Computed values

Task: estimate the LAK result for a 2D slab of CrSiTe3.
Answer: computed largest Eg near the Fermi energy 0.882 eV and computed energy of the lowest unoccupied state relative to the highest occupied state 0.882 eV

Q: What does HSE give for a neutral Al-site vacancy in In2AlP3 in No. 156 (periodic cell with 24 atoms) (remark: doubtful: the moment doesn't fit the electron count, so bands are partly filled on this k-mesh)?
A: The computed largest Eg near the Fermi energy is 0.789 eV, the computed energy of the lowest unoccupied state relative to the highest occupied state is 0.000 eV, the M_tot per cell is 2 μ_B and the maximum site-projected spin moment is 0.277 μ_B.

Task: estimate the GGA-PBE result for a neutral W antisite on the Mo site in WMoO6 in No. 129 (periodic cell with 32 atoms).
Answer: computed largest Eg near the Fermi energy 0.231 eV and computed energy of the lowest unoccupied state relative to the highest occupied state 0.231 eV

Q: What does HSE give for a neutral N-site vacancy (next to 3 Si) in Ge3Si3N8 in No. 146 (periodic cell with 28 atoms)?
A: The computed largest Eg near the Fermi energy is 2.182 eV, the computed energy of the lowest unoccupied state relative to the highest occupied state is 0.000 eV, the M_tot per cell is 1 μ_B and the maximum site-projected spin moment is 0.099 μ_B.

Task: estimate the GGA-PBEsol result for a neutral Se vacancy (site 1 of 4) in MgZn4SSe4 in R3m (30-atom cell).
Answer: computed largest Eg near the Fermi energy 1.304 eV and computed energy of the lowest unoccupied state relative to the highest occupied state 1.304 eV

Q: What does HSE give for Ti substituting for Al (next to 4 P) in Al3P2As in P3m1 (1 in 12)?
A: The computed largest Eg near the Fermi energy is 0.984 eV, the computed energy of the lowest unoccupied state relative to the highest occupied state is 0.000 eV, the M_tot per cell is 1 μ_B and the maximum site-projected spin moment is 0.813 μ_B.

Q: What does HSE06@PBE give for SrBr2 in No. 62?
A: The computed largest Eg near the Fermi energy is 5.508 eV and the computed energy of the lowest unoccupied state relative to the highest occupied state is 5.508 eV.

Task: estimate the GGA-PBEsol result for Zn replacing Ga in GaAlN2 in No. 31 (1 of 8 replaced).
Answer: computed largest Eg near the Fermi energy 2.743 eV and computed energy of the lowest unoccupied state relative to the highest occupied state 0.000 eV

As measured, KCl (phase not stated) has a band gap of 8.5 eV (77 K).
Q: What does HSE give for B2 KCl?
A: The computed largest Eg near the Fermi energy is 6.394 eV and the computed energy of the lowest unoccupied state relative to the highest occupied state is 6.394 eV.

Task: estimate the PBE0@PBE result for GaAl7As4Sb4 in No. 1.
Answer: computed largest Eg near the Fermi energy 1.817 eV and computed energy of the lowest unoccupied state relative to the highest occupied state 1.817 eV

Q: What does HSE06@PBE give for Li2TaNbO6 in R3?
A: The computed largest Eg near the Fermi energy is 5.466 eV and the computed energy of the lowest unoccupied state relative to the highest occupied state is 5.466 eV.

Q: What does GGA-PBEsol give for Au replacing Hg in Cd2HgS3 in No. 119 (1 of 5 replaced)?
A: The computed largest Eg near the Fermi energy is 0.255 eV and the computed energy of the lowest unoccupied state relative to the highest occupied state is 0.000 eV.

In the lab, SrTiO3 (Pm-3m) shows a band gap of 3.2 eV (cubic perovskite).
Task: estimate the vdW-DF-cx result for cubic SrTiO3 in Pm-3m.
Answer: computed largest Eg near the Fermi energy 1.777 eV and computed energy of the lowest unoccupied state relative to the highest occupied state 1.777 eV

Q: What does HSE06@PBE give for a neutral S-site vacancy (site 1 of 3) in a sheet of Sn2PtS3Se3 (periodic cell with 27 atoms)?
A: The computed largest Eg near the Fermi energy is 0.624 eV and the computed energy of the lowest unoccupied state relative to the highest occupied state is 0.624 eV.

In experiments on CdS (F-43m), the band gap is 2.42 eV (sphalerite, 298 K).
Task: estimate the HSE06@PBE result for zinc-blende CdS.
Answer: computed largest Eg near the Fermi energy 2.035 eV and computed energy of the lowest unoccupied state relative to the highest occupied state 2.035 eV

Experiment gives Cs2SnCl6 (Fm-3m) an optical gap of 4.4 eV (cubic vacancy-ordered perovskite, powder, optical absorption).
Q: What does HSE06@PBE give for vacancy-ordered double perovskite Cs2SnCl6?
A: The computed largest Eg near the Fermi energy is 4.053 eV and the computed energy of the lowest unoccupied state relative to the highest occupied state is 4.053 eV.

Experimentally, undoped BaSnO3 (perovskite, Pm-3m) has a band gap of 3.1 eV.
Task: estimate the PBE+D3(BJ) result for a neutral Sn-site vacancy in cubic BaSnO3 in No. 221 (periodic cell with 40 atoms) (remark: doubtful: the moment doesn't fit the electron count, so bands are partly filled on this k-mesh).
Answer: computed largest Eg near the Fermi energy 1.599 eV and computed energy of the lowest unoccupied state relative to the highest occupied state 0.000 eV

Task: estimate the GGA-PBEsol result for Au substituting for Sn in BaSnZr2O6 in Pmm2 (1 in 4).
Answer: computed largest Eg near the Fermi energy 2.116 eV and computed energy of the lowest unoccupied state relative to the highest occupied state 0.183 eV

Task: estimate the GGA-PBE result for the neutral Br self-interstitial in BaClBr in No. 129 (periodic cell with 24 atoms).
Answer: computed largest Eg near the Fermi energy 3.566 eV and computed energy of the lowest unoccupied state relative to the highest occupied state 0.000 eV

Q: What does HSE06@PBE give for Zn4SO3 in P-43m?
A: The computed largest Eg near the Fermi energy is 1.824 eV and the computed energy of the lowest unoccupied state relative to the highest occupied state is 1.824 eV.

Q: What does PBE+D3(BJ) give for Ga replacing Sn in SnSbPS6 in No. 146 (1 of 4 replaced)?
A: The computed largest Eg near the Fermi energy is 0.683 eV and the computed energy of the lowest unoccupied state relative to the highest occupied state is 0.000 eV.

Task: estimate the HSE result for Mn2NiO3 in No. 164.
Answer: computed largest Eg near the Fermi energy 2.921 eV, computed energy of the lowest unoccupied state relative to the highest occupied state 2.921 eV and maximum site-projected spin moment 4.208 μ_B

Experimentally, undoped AgAlTe2 (I-42d) has a band gap of 2.27 eV (300 K, room-temperature measurement quoted from Tell et al.).
Q: What does PBE0 give for In substituting for Al in AgAlTe2 in I-42d (1 in 10)?
A: The computed largest Eg near the Fermi energy is 2.639 eV and the computed energy of the lowest unoccupied state relative to the highest occupied state is 2.639 eV.

When undoped WS2 (P63/mmc) is measured, the band gap is 1.4 eV (indirect, bulk).
Q: What does LDA give for a neutral H interstitial in WS2 in No. 194 (periodic cell with 24 atoms)?
A: The computed largest Eg near the Fermi energy is 0.387 eV and the computed energy of the lowest unoccupied state relative to the highest occupied state is 0.000 eV.